Computed values

As measured, Ga0.25Al0.75N (alloy, wurtzite, P63mc) has a band gap of 5.25 eV (film, 300 K, deep-UV photoluminescence). At the DD-r²SCANH level, ordered Ga0.25Al0.75N (R3m) shows a theoretical Eg of 4.96 eV.

At the vdW-DF level, CoPt12Rh3 (P4/mmm) shows a net magnetization of 0.23 μB per atom.

At the RS-DDH level, Ta2SnO6 (C2/c) shows a theoretical Eg of 3.43 eV.

At the HLE17 level, PSO (I4/mmm) shows a theoretical Eg of 0.00 eV.

At the r2SCAN meta-GGA level, Fe4PtPd3 (P4/mmm) (on the lattice of Fe4CoPd3) shows an average nearest-neighbor distance ⟨dNN⟩ of 2.611 Å and an average Pt-site bond length (12 nearest neighbors) of 2.660 Å.

According to r2SCAN meta-GGA, ScTiRh2 (P4/mmm) has a volume of 15.8 Å³ per atom.

When unstrained BP (adamantine, F-43m) is measured, the band gap is 2.0 eV (300 K). At the HSE06 hybrid DFT level, boron monophosphide (P6_3/mmc) (+1.5% biaxial strain in the (0001) plane) shows a theoretical Eg of 1.24 eV.

At the MACE-MPA-0+D3(BJ) (machine-learned potential) level, BaBi2O4 (R-3m) shows a modulus of rigidity (Hill average) of 13.30 GPa, an E_VRH of 37.05 GPa, an elastic tensor component C11 of 96.99 GPa, an elastic tensor component C12 of 75.22 GPa, an elastic tensor component C13 of 28.60 GPa and an elastic tensor component C33 of 80.20 GPa.

At the HSE12 level, TaMo15 (Pm-3m) (+1.5% biaxial strain in the (001) plane) (remark: doubtful) shows a strain-induced change in total energy of 12.35 meV per atom.

According to r²SCAN+rVV10, HfWSe4 (P2/m) has a ΔEf of -0.86 eV/atom.

At the BEEF-vdW level, GdNi2Ge2 (I4/mmm) (remark: doubtful: it includes the strain energy of another functional's geometry) shows a ΔEf of -0.64 eV/atom.

According to B1WC, Al3Sc2In2N7 (I4/mmm) (+1.5% biaxial strain in the (001) plane) has a theoretical direct gap Eg,dir of 1.887 eV.